Ti3Ga2 (P4/mbm) / HSE06 / bulk modulus 135 GPa
Hf<sub>5</sub>C<sub>4</sub>O (R-3m, rhombohedral), -3% uniaxial strain along [11-20] / HSE12 / density of states within about 0.2 eV of the Fermi level 0.224 states/eV per atom
V<sub>5</sub>Se<sub>4</sub> (I4/m, tetragonal), on the lattice of Ta5Se4 / HSE06 (remark: doubtful: this method may have relaxed the cell to another structure than the given one) / density of states within about 0.2 eV of the Fermi level 0.597 states/eV per atom
Ca<sub>2</sub>CrAs<sub>3</sub> (P-1, triclinic) / r2SCAN / bulk modulus 45 GPa
Na3InCl6 (R-3) / PET-OMAD-S+D3(BJ) (machine-learned potential) / volume 24.0 Å³ per atom
KMg4PAs2 (P4/mmm), at 4 GPa / PBEsol (remark: doubtful) / mean electron mass 0.28 electron masses
LiTaTe2 (P63/mmc) / HSE06 / theoretical band gap 0.89 eV
MnFe5In4 (P4/mmm) / LDA / volume 13.8 Å³ per atom
CoPb<sub>8</sub> (P-62m, hexagonal) / PBEsol+DMFT / largest lasting moment of a d shell in the paramagnet 0.496 μB / largest instantaneous moment of a d shell 1.443 μB / mass enhancement of the quasiparticles 1.337
In<sub>3</sub>Ga<sub>4</sub>AlAs<sub>8</sub> (Pm, monoclinic) / CAM-B3LYP / theoretical band gap 2.99 eV
Pd<sub>3</sub>Cu<sub>3</sub>Au<sub>2</sub> (Cmmm, orthorhombic), +1% biaxial strain in the (001) plane / HSE06 / theoretical band gap 0.00 eV
C<sub>18</sub>H<sub>10</sub>Cl<sub>2</sub>O<sub>2</sub>S<sub>2</sub> (P-1, triclinic), at 4 GPa / DD-RSH-CAM / theoretical smallest direct gap 2.631 eV [lab value: C18H10Cl2O2S2 (P-1) at ambient pressure: optical gap = 2.08 eV (295 K, optical spectroscopy)]
hexagonal diamond Si (P63/mmc) / AM05 / median energy of the optical transitions 3.748 eV / energy relative to the P43212 structure -114.5 meV/atom
Ni5Cu3In4 (P3m1) / r2SCAN / theoretical band gap 0.00 eV
C<sub>8</sub>H<sub>6</sub>Se<sub>2</sub> (P2<sub>1</sub>/c, monoclinic) / evGW@r2SCAN / theoretical smallest direct gap 4.640 eV
CsKLiSb (P2<sub>1</sub>/m, monoclinic), on the lattice of CsRbLiSb / mBEEF / mean electron mass 0.23 electron masses